compound  space group  functional  result  expt.
TlSbSe2  Cm  r2SCAN+rVV10  mean atomic volume 29.4 Å^3/atom  TlSbSe2 (Cmmm): volume 28.21 Å³/atom (diffraction)
YCo2B2  I4/mmm  DFT-r2SCAN  D$_{calc}$ 6.45 g/cm^3; cohesive energy per atom 5.72 eV atom⁻¹; density of states at the Fermi level 0.30 per eV per atom  -
MgInCl3  Pm-3m  r2SCAN+rVV10 with independent particles and G0W0's gap  independent-particle electronic dielectric constant 3.50; Abbe number 33.7; spread of the absorption onset energy E$_{onset}$ between polarisations 0.00 eV; linear absorption coefficient at a wavelength of 230 nm 0.00 per μm  -
Rb$_2$Te$_2$  Pbam, No. 55  DFT-r2SCAN  ion-clamped dielectric constant 5.57  -